When triclinic TeSe (space group #1) ([100] axis strained uniaxially by -1%) is calculated with HSE06+D3, the unit-cell parameter a is 4.391 Å, the b lattice parameter is 4.523 Å, the c is 10.72 Å, the theoretical density is 5.471 g/cm3, the avg. NN distance rNN is 2.510 Å and the shortest center-to-vertex distance in the Se coordination polyhedron is 2.376 Å.

When rhombohedral Bi3InS6 (space group #160) (at a pressure of 0.5 GPa) is calculated with r2SCAN+D3(BJ), the unit-cell parameter a is 3.949 Å, the c is 54.97 Å, the theoretical density is 6.269 g/cm3, the avg. NN distance rNN is 2.713 Å, the shortest center-to-vertex distance in the In coordination polyhedron is 2.551 Å and the first-shell In bond distance (max.) is 2.838 Å.

We ran r²SCAN on Ag3PS4 (space group Pmn21) and found that its unit-cell parameter a is 7.615 Å, its b lattice parameter is 6.935 Å, its c is 6.455 Å, its theoretical density is 4.704 g/cm3, its avg. NN distance rNN is 2.228 Å and its shortest center-to-vertex distance in the S coordination polyhedron is 2.042 Å. As measured, it has a = 7.647, b = 6.858, c = 6.506 Å (diffraction, on the paper's own axes).

When tetragonal Cs2TaOBr5 (space group #107) (at a pressure of 4.5 GPa) is calculated with HSE, the unit-cell parameter a is 7.041 Å, the c is 10.35 Å, the theoretical density is 5.583 g/cm3, the avg. NN distance rNN is 2.602 Å, the shortest center-to-vertex distance in the Ta coordination polyhedron is 1.738 Å and the first-shell Ta bond distance (max.) is 1.738 Å.

We ran HSE on antifluorite rubidium(I) oxide (space group #225) (at a pressure of 0.5 GPa) and found that its unit-cell parameter a is 6.733 Å, its theoretical density is 4.068 g/cm3, its avg. NN distance rNN is 2.915 Å, its shortest center-to-vertex distance in the Rb coordination polyhedron is 2.915 Å, its first-shell Rb bond distance (max.) is 2.915 Å and its ΔV/V is -1.792 %. Measurements on Rb2O (cubic, Fm-3m) at ambient pressure find a density of 4 g/cm³ (298 K). Measurements on Rb2O (fluorite, Fm-3m) at ambient pressure find a = 6.74 Å (X-ray diffraction).

We ran r2SCAN+D3(BJ) on monoclinic ZrSnPtSe3Te3 (space group #8) (+1.6% (100) biaxial strain) and found that its unit-cell parameter a is 36.89 Å, its b lattice parameter is 3.948 Å, its c is 6.823 Å, its theoretical density is 6.970 g/cm3, its avg. NN distance rNN is 2.701 Å and its shortest center-to-vertex distance in the Pt coordination polyhedron is 2.529 Å.

We ran r²SCAN on T′-type La-326 and found that its unit-cell parameter a is 3.931 Å, its c is 19.55 Å, its theoretical density is 6.928 g/cm3 and its avg. NN distance rNN is 2.161 Å. Experimentally, it has a = 3.969, c = 19.315 Å (298 K, diffraction).

We ran GGA-PBEsol on low-temperature orthorhombic La2NiO4 (at a pressure of 5 GPa) and found that its unit-cell parameter a is 5.266 Å, its b lattice parameter is 12.67 Å, its c is 5.266 Å, its theoretical density is 7.571 g/cm3, its avg. NN distance rNN is 2.112 Å and its shortest center-to-vertex distance in the O coordination polyhedron is 1.862 Å. Experimentally, La2NiO4 (Cmce) has a = 5.462, b = 12.561, c = 5.497 Å (diffraction, on the paper's own axes). Experimentally, La2NiO4 (Fmmm) at ambient pressure has a density of 7.02 g/cm³ (powder, 298 K, from literature cell parameters, X-ray density).

When orthorhombic YPtAlGe (space group #63) (-3% (001) biaxial strain) is calculated with r²SCAN, the unit-cell parameter a is 3.921 Å, the b lattice parameter is 17.63 Å, the c is 4.360 Å, the theoretical density is 8.452 g/cm3, the avg. NN distance rNN is 2.590 Å and the shortest center-to-vertex distance in the Ge coordination polyhedron is 2.410 Å.

When Pb2STe (space group R-3m) (R3m order with 50% unlike pairs) is calculated with HSE, the unit-cell parameter a is 4.407 Å, the c is 43.19 Å, the theoretical density is 7.873 g/cm3 and the avg. NN distance rNN is 3.068 Å.

When Ba2Lu2O5 (space group Ima2) (-0.75% biaxial strain in the (100) plane) is calculated with r²SCAN, the unit-cell parameter a is 16.70 Å, the b lattice parameter is 6.276 Å, the c is 6.094 Å, the theoretical density is 7.326 g/cm3, the avg. NN distance rNN is 2.252 Å and the shortest center-to-vertex distance in the Ba coordination polyhedron is 2.662 Å.

We ran HSE on monoclinic stannous sulfide (space group #11) (+1.5% (010) biaxial strain) and found that its unit-cell parameter a is 4.403 Å, its b lattice parameter is 3.985 Å, its c is 6.088 Å, its theoretical density is 4.923 g/cm3, its avg. NN distance rNN is 2.630 Å and its shortest center-to-vertex distance in the S coordination polyhedron is 2.630 Å. Experimentally, unstrained SnS (herzenbergite, Pnma) has a density of 5.2 g/cm³ (from X-ray cell).

When black orthorhombic caesium lead triiodide (+1.5% (001) biaxial strain) is calculated with HSE, the unit-cell parameter a is 10.98 Å, the b lattice parameter is 4.933 Å, the c is 17.86 Å, the theoretical density is 4.950 g/cm3, the avg. NN distance rNN is 3.350 Å and the shortest center-to-vertex distance in the Cs coordination polyhedron is 3.997 Å. Experiment gives CsPbI3 (Pnma) a = 10.434, b = 4.79, c = 17.761 Å (293 K, diffraction, on the paper's own axes).

We ran r²SCAN on Ag2ZnSiSe2Te2 (space group C2) (-2% uniaxial strain along [100]) and found that its unit-cell parameter a is 13.65 Å, its b lattice parameter is 5.886 Å, its c is 5.808 Å, its theoretical density is 5.607 g/cm3, its avg. NN distance rNN is 2.471 Å and its shortest center-to-vertex distance in the Ag coordination polyhedron is 2.632 Å.

We ran HSE on KYIn2Cl6 (space group R3) and found that its unit-cell parameter a is 7.781 Å, its theoretical density is 2.771 g/cm3, its avg. NN distance rNN is 2.794 Å, its shortest center-to-vertex distance in the Cl coordination polyhedron is 2.626 Å and its first-shell Cl bond distance (max.) is 2.665 Å.

When triclinic C4H10S (space group #1) is calculated with rVV10, the unit-cell parameter a is 4.945 Å, the b lattice parameter is 5.625 Å, the c is 9.718 Å, the theoretical density is 1.111 g/cm3 and the avg. NN distance rNN is 1.134 Å.

We ran rVV10 on triclinic C26H17F2NO4 (space group #2) (at a pressure of 2 GPa) and found that its unit-cell parameter a is 8.871 Å, its b lattice parameter is 9.028 Å, its c is 11.81 Å, its theoretical density is 1.690 g/cm3, its avg. NN distance rNN is 1.175 Å and its shortest center-to-vertex distance in the O coordination polyhedron is 1.221 Å. Experiment gives C26H17F2NO4 (P-1) a = 9.309, b = 9.593, c = 12.074 Å (single crystal, 173 K, single-crystal X-ray diffraction, on the paper's own axes).

We ran HSE06+D3 on orthorhombic C14H8Se2 (space group #61) and found that its unit-cell parameter a is 6.470 Å, its b lattice parameter is 9.151 Å, its c is 19.25 Å, its theoretical density is 1.947 g/cm3, its avg. NN distance rNN is 1.227 Å and its shortest center-to-vertex distance in the Se coordination polyhedron is 1.867 Å. In the lab, it shows a = 6.542, b = 9.1, c = 19.268 Å (293 K, diffraction, on the paper's own axes).

When orthorhombic TiCuAl (space group #74) is calculated with r²SCAN, the unit-cell parameter a is 4.949 Å, the b lattice parameter is 5.079 Å, the c is 6.909 Å, the theoretical density is 5.293 g/cm3 and the avg. NN distance rNN is 2.607 Å.

When trigonal Ag2CuIn (space group #156) (at a pressure of 12 GPa) is calculated with r²SCAN, the unit-cell parameter a is 2.876 Å, the c is 8.815 Å, the theoretical density is 10.36 g/cm3, the avg. NN distance rNN is 2.687 Å, the shortest center-to-vertex distance in the In coordination polyhedron is 2.691 Å and the first-shell In bond distance (max.) is 2.914 Å.

When monoclinic LaIn2BiTe4 (space group #10) is calculated with r²SCAN, the unit-cell parameter a is 7.975 Å, the b lattice parameter is 4.583 Å, the c is 8.290 Å, the theoretical density is 6.293 g/cm3, the avg. NN distance rNN is 3.252 Å and the lattice angle β of the conventional cell is 108.7 deg.

We ran r2SCAN+rVV10 on monoclinic Sn2GeZnO4 (space group #6) and found that its unit-cell parameter a is 4.571 Å, its b lattice parameter is 3.234 Å, its c is 9.342 Å, its theoretical density is 5.393 g/cm3, its avg. NN distance rNN is 1.969 Å and its lattice angle β of the conventional cell is 101.6 deg.

We ran r2SCAN+D3(BJ) on orthorhombic C5H5Br2N (space group #29) (at a pressure of 1.5 GPa) and found that its unit-cell parameter a is 14.04 Å, its b lattice parameter is 4.228 Å, its c is 10.49 Å, its theoretical density is 2.550 g/cm3, its avg. NN distance rNN is 1.234 Å and its shortest center-to-vertex distance in the N coordination polyhedron is 1.058 Å. Experiment gives C5H5Br2N (Pca21) a = 14.256, b = 4.606, c = 10.758 Å (293 K, diffraction, on the paper's own axes).

We ran HSE on monoclinic K4AuCuAsP (space group #8) and found that its unit-cell parameter a is 7.574 Å, its b lattice parameter is 9.969 Å, its c is 5.996 Å, its theoretical density is 3.836 g/cm3, its avg. NN distance rNN is 2.841 Å and its lattice angle β of the conventional cell is 90.88 deg.